ordered Sn0.25Ge0.75S2 (I-42m, no. 121) | PBE+D3(BJ) | theoretical density 3.588 g cm⁻³ | nearest-neighbor distance averaged over all atoms 2.266 angstrom | cell parameter a 5.027 angstrom | c lattice constant 21.72 angstrom | average nearest-neighbor distance around Ge (CN = 4) 2.256 angstrom | average nearest-neighbor distance around Sn (CN = 4) 2.415 angstrom
ordered In0.5Ga0.5S (R3m, no. 160), free-standing 2D crystal, 2-layer slab | PBEsol | directionally averaged hole effective mass (harmonic mean) 3.974 m0
ordered Mg0.5Cd0.25Zn0.25O (Pm, no. 6), neutral Mg antisite on the Zn site, 32-atom cell, μ_i = μ_i(pure element) | MACE-MPA-0 (machine-learned potential) | energy of formation -2.36 eV
Hg2SO4 (P2/c, no. 13) | r2SCAN+D3(BJ) | atomic volume 16.6 Å³ per atom [observed: volume 16.61 Å³/atom (diffraction)]